Calculated properties

Q: What does PBEsol give for Hg2SiTe4 (space group P1)?
A: The mean electron mass is 0.14 electron masses.

Q: What does OFR2 give for TaPt (space group Pm-3m)?
A: The volume is 17 Å³ per atom.

Task: estimate the r²SCAN+D3(BJ) result for carbon dioxide (CO2) (space group C2/c) (pressurized to 6 GPa).
Answer: mean electron mass 0.69 electron masses

Q: What does r2SCAN give for AlHf5Zn4 (space group P4/mmm) (remark: doubtful)?
A: The density of states within about 0.2 eV of the Fermi level is 0.363 states/eV per atom.

Task: estimate the HSE06 result for AsMnNaO4 (space group I-4) (remark: doubtful).
Answer: hole mass (harmonic mean over directions) 4.356 m_e

Task: estimate the r2SCAN result for Al6Co5Pd (space group Cmmm).
Answer: net moment 0.2 μB per atom

Task: estimate the rev-vdW-DF2 result for BaIrO6Si (space group P312) (shear strain of +6.75% between the [0001] and [11-20] directions).
Answer: density of states within about 0.2 eV of the Fermi level 0.650 states/eV per atom, spin polarisation near the Fermi level 27.39 % and largest spin moment on one atom 0.774 μB

Q: What does HSE06 give for Al3Co3TaW (space group Pmm2)?
A: The density of states within about 0.2 eV of the Fermi level is 0.284 states/eV per atom, the spin polarisation near the Fermi level is 20.43 % and the largest spin moment on one atom is 1.978 μB.

Q: What does WC give for Mo3Nb4W2 (space group P-3m1)?
A: The density of states within about 0.2 eV of the Fermi level is 0.574 states/eV per atom.

Task: estimate the r2SCAN result for AlIn2N2P (space group P3m1) (remark: doubtful: the result may have an error that comes from the set-up or the analysis).
Answer: mean distance from the In site to its first shell of neighbours 2.250 Å

Q: What does SCAN give for rock-salt tin monotelluride (remark: doubtful: it includes the strain energy of another functional's geometry)?
A: The energy relative to the I4/mmm structure is -53.25 meV/atom.

Task: estimate the rev-vdW-DF2 result for CrMn3Te8 (space group R-3m).
Answer: volume 26 Å³ per atom

Task: estimate the HSE06+D3 result for C6H16O14 (space group P-1).
Answer: calculated smallest direct gap 7.151 eV

Q: What does PBEsol give for C4MgO4 (space group I4_1/amd)?
A: The hole mass (harmonic mean over directions) is 3.013 m_e.

Task: estimate the PET-OMat-S (machine-learned potential) result for Co2FeNPd (space group P4/mmm).
Answer: volume 11 Å³ per atom

Task: estimate the vdW-DF result for BaAu2 (space group P6/mmm).
Answer: energy of formation -0.9 eV per atom

Task: estimate the HSE06 result for C3GaGe2NSi (space group Pm).
Answer: calculated band gap 3.1 eV

Q: What does mBEEF give for gamma-molybdenum monocarbide (space group P-6m2) ((0001)-plane biaxial strain: -0.75%)?
A: The density of states within about 0.2 eV of the Fermi level is 0.195 states/eV per atom, the mean Fermi velocity is 5.909 10⁵ m/s, the energy relative to the unstrained cell is 3.009 meV/atom and the mean in-plane stress, positive in tension is -6.258 GPa.

Task: estimate the sX-LDA result for IrSi2 (space group Fm-3m).
Answer: density of states within about 0.2 eV of the Fermi level 0.286 states/eV per atom and mean Fermi velocity 9.591 10⁵ m/s

Task: estimate the LDA result for 1T-SiTe2 (space group P-3m1) (+2.4% uniaxial strain along [1-100]).
Answer: volume 26 Å³ per atom

Q: What does HISS give for Cu3In8Ir (space group Pm-3m)?
A: The volume is 21 Å³ per atom.

Q: What does r2SCAN give for CGa2Ti6 (space group Fm-3m)?
A: The energy of formation is -0.5 eV per atom.

Q: What does vdW-DF-cx give for tantalum monophosphide (TaP) (space group I4_1md) ((100)-plane biaxial strain: +1.5%)?
A: The calculated band gap is 0.0 eV.
Experiment gives unstrained TaP (I41md) a band gap of 0 eV (metallic, no gap).

Task: estimate the HSE06 result for Ag2MnSb2Se6 (space group C2/m).
Answer: density of states within about 0.4 eV of the Fermi level 0.307 states/eV per atom, spin polarisation near the Fermi level 26.37 % and largest spin moment on one atom 4.490 μB

Q: What does BEEF-vdW give for Ti3Ru5Al4 (space group Pmm2)?
A: The density of states within about 0.4 eV of the Fermi level is 0.498 states/eV per atom.

Q: What does HSE06 give for Ni7W (space group P-6m2) (remark: doubtful: the average over energy may be far from the value at the Fermi level itself, and can even change the other way)?
A: The density of states within about 0.2 eV of the Fermi level is 0.445 states/eV per atom.

Q: What does r²SCAN+SOC give for AuCd2In2Rh (space group P4/mmm)?
A: The density of states within about 0.4 eV of the Fermi level is 0.441 states/eV per atom.

Q: What does PET-OMAD-S (machine-learned potential) give for Hf4STe (space group Amm2)?
A: The bulk modulus is 116 GPa.

Task: estimate the r²SCAN+D3(BJ) result for fcc argon (space group Fm-3m).
Answer: volume 35 Å³ per atom

Task: estimate the PBEsol result for MnNiSn (space group Cmcm).
Answer: volume 14 Å³ per atom

Q: What does r2SCAN give for Ag2Br2CdI2 (space group P1)?
A: The hole mass (harmonic mean over directions) is 0.755 m_e, the shear modulus (Hill average) is 4.34 GPa, the Young's modulus (Hill average) is 11.80 GPa, the Poisson's ratio (Hill average) is 0.360 and the longitudinal speed of sound in a polycrystal is 1.991 km/s.

Task: estimate the HSE06+D3(BJ) result for HfTi2S2Se4 (space group P3m1) (remark: doubtful).
Answer: calculated band gap 0.3 eV